Calculated properties

Experimentally, unstrained Ag (Fm-3m) has a plasma energy of 8.88 eV (Drude fit to reflectance), a plasma energy of 9.1 eV (Drude, interband term separate) and a plasma energy of 9.01 eV (from infrared optical properties).
Task: estimate the GGA-PBEsol result for face-centered cubic Ag (biaxial ε∥ = +3%, (111) plane).
Answer: mean density of states in a window of roughly ±0.2 eV centred on EF 0.268 states/eV per atom, average electron speed at the Fermi level 14.06 10⁵ m/s, Drude plasma energy ħω_p averaged over directions 9.066 eV, ħω_p,ab 9.004 eV, ħω_p,c 9.189 eV and bulk resistivity × MFP, directional mean 8.553 10⁻¹⁶ Ω m²

Q: What does GGA-PBEsol give for CoTaGe (space group P4/nmm)?
A: The mean density of states in a window of roughly ±0.2 eV centred on EF is 0.424 states/eV per atom, the Voigt–Reuss–Hill shear modulus is 97.73 GPa, the Young's modulus (Voigt–Reuss–Hill average) is 255.8 GPa, the elastic stiffness constant C11 is 309.9 GPa, the elastic stiffness constant C12 is 167.6 GPa and the elastic stiffness constant C13 is 161.5 GPa.

Q: What does SOGGA give for GaFe₂ (space group I4/mcm)?
A: The mean density of states in a window of roughly ±0.2 eV centred on EF is 0.694 states/eV per atom, the spin polarization near EF is -45.66 % and the largest atomic spin magnetic moment is 2.344 μB.

Q: What does DFT-LDA give for TaHfN (space group P3m1)?
A: The mean density of states in a window of roughly ±0.2 eV centred on EF is 0.229 states/eV per atom and the average electron speed at the Fermi level is 4.497 10⁵ m/s.